HfZrMo2Si2 (space group Pmc21)
functional: MS2
calculated band-gap energy: 0.00 eV

α-ThSi2-type CaSi2
functional: PBEsol
average DOS within approximately ±0.2 eV of the Fermi level: 0.262 states/eV per atom
ħω_p (directional average): 4.041 eV
in-plane Drude plasma frequency: 4.414 eV
c-axis unscreened plasma energy: 3.167 eV
product of resistivity and electron mean free path, averaged over directions: 21.62 10⁻¹⁶ Ω m²
in-plane ρλ product: 18.90 10⁻¹⁶ Ω m²

CdHgSTe (space group No. 156), under biaxial strain of +0.8% in the (0001) plane
functional: PET-OMat-S+D3(BJ) (machine-learned potential)
ΔE vs. the undeformed cell: 0.814 meV atom⁻¹
⟨σ_∥⟩ (tension positive): 0.525 GPa

GaAl4As5 (space group R3m), +2.4% biaxial strain in the (0001) plane
functional: PBE
atomic volume: 24.5 Å^3/atom

Li2TaNbO6 (space group No. 148)
functional: PET-OMat-S (machine-learned potential)
remark: without LO-TO splitting
highest phonon wavenumber at q = 0 (without LO–TO splitting): 866 1/cm

Ca4BiI5 (space group No. 139)
functional: PET-OMAD-S+D3(BJ) (machine-learned potential)
remark: without LO-TO splitting
highest phonon wavenumber at q = 0 (without LO–TO splitting): 205 1/cm

NbWS4 (space group No. 65)
functional: PBEsol
atomic volume: 18.8 Å^3/atom

Al2GaP3 (space group Cc)
functional: PBEsol
calculated band-gap energy: 1.46 eV

Mo2S2SeTe (space group No. 156), under biaxial strain of +0.5% in the (0001) plane
functional: rVV10
remark: doubtful: the gap is so narrow that the bands may be inverted
m_h* (harmonic average over directions): 0.898 m₀

SiSn (space group No. 119), pressurized to 6 GPa
functional: r2SCAN
atomic volume: 20.1 Å^3/atom

TaCoGe2Si2 (space group R3m)
functional: PW91
calculated band-gap energy: 0.00 eV

Bi5SbSe9, ultrathin sheet
functional: r2SCAN+D4
EA: 5.02 eV

K2CdSiSe4 (space group I-4)
functional: HSE06@PBE
calculated band-gap energy: 2.79 eV

Ru2GeSi (space group P21/m)
functional: PET-OMat-S (machine-learned potential)
E_form: -0.38 eV atom⁻¹

MgCrF4 (space group No. 65)
functional: MACE-MPA-0 (machine-learned potential)
atomic volume: 12.6 Å^3/atom

Al2Co (space group No. 164)
functional: PBEsol
minimum optical phonon frequency ω_min at the Γ point (imaginary modes negative): 66.30 1/cm

HgMgSeTe (space group No. 160), sheared by +4.5% between the [11-20] and [0001] axes
functional: CHGNet 0.3.0+D3(BJ) (machine-learned potential)
remark: doubtful: it relaxed to a cell whose proportions differ from the given one's by over 8%; without LO-TO splitting
highest phonon wavenumber at q = 0 (without LO–TO splitting): 238 1/cm

NbWS2Te2 (space group No. 187), sheared by +2.25% between the [11-20] and [0001] axes
functional: rev-vdW-DF2
average DOS within approximately ±0.2 eV of the Fermi level: 0.743 states/eV per atom
ΔE vs. the undeformed cell: 0.618 meV atom⁻¹
τ: 0.389 GPa

Sr2CoVO6 (space group No. 123), pressurized to 16 GPa
functional: LDA
average DOS within approximately ±0.2 eV of the Fermi level: 0.420 states/eV per atom
spin polarization near the Fermi level: -68.75 %

In3GaPSb3 (space group No. 25), +2.4% uniaxial strain parallel to [001]
functional: PBE
ΔE vs. the undeformed cell: 2.399 meV atom⁻¹
uniaxial stress (tension positive): 1.038 GPa

ZrTa3Si2 (space group No. 26), under biaxial strain of -1.5% in the (001) plane
functional: PBE
average DOS within approximately ±0.4 eV of the Fermi level: 0.580 states/eV per atom
ΔE vs. the undeformed cell: 8.446 meV atom⁻¹
⟨σ_∥⟩ (tension positive): -5.301 GPa

2H-WSSe
functional: optB88-vdW
calculated band-gap energy: 0.96 eV
expt.: WSSe (P3m1): optical gap 1.84 eV (film, 1 layer, photoluminescence band centre)

Rb5AgTe3 (space group No. 189), pressurized to 4 GPa
functional: r2SCAN
relative volume change: -24.99 %

SrC2N2S2 (space group No. 15), under biaxial strain of -2% in the (001) plane
functional: r2SCAN
lattice constant a: 9.818 Å
cell length b: 6.477 Å
cell length c: 8.225 Å
density ρ: 2.588 g/cm3
nearest-neighbor distance averaged over all atoms: 1.520 Å
min. S–1NN distance: 1.616 Å
expt.: SrC2N2S2 (C2/c): a = 9.855, b = 6.629, c = 8.196 Å (diffraction, on the paper's own axes)

ZnSnN2 (space group No. 156)
functional: PBEsol
minimum optical phonon frequency ω_min at the Γ point (imaginary modes negative): 90.30 1/cm

demicheleite-(Br) (BiSBr), (010) biaxial strain, ε_∥ = +2%, ε_⊥ = 0
functional: r2SCAN+D4
average electron effective mass: 0.43 m₀

WRe (space group Cmmm), +2% biaxial strain in the (100) plane
functional: SevenNet-l3i5 (machine-learned potential)
remark: without LO-TO splitting
highest phonon wavenumber at q = 0 (without LO–TO splitting): 209 1/cm

GaAlN2 (space group P3m1)
functional: MACE-MPA-0 (machine-learned potential)
atomic volume: 11.2 Å^3/atom

GaSbTe3, sheet
functional: PBEsol
E_form: -0.10 eV atom⁻¹

C2GeSi5 (space group Cm)
functional: PBEsol
E_form: 0.43 eV atom⁻¹

TiNb4VN6 (space group Pmm2), at 12 GPa
functional: LDA
average DOS within approximately ±0.4 eV of the Fermi level: 0.512 states/eV per atom

Ruddlesden–Popper Ba3Zr2O7
functional: PBEsol
calculated band-gap energy: 3.15 eV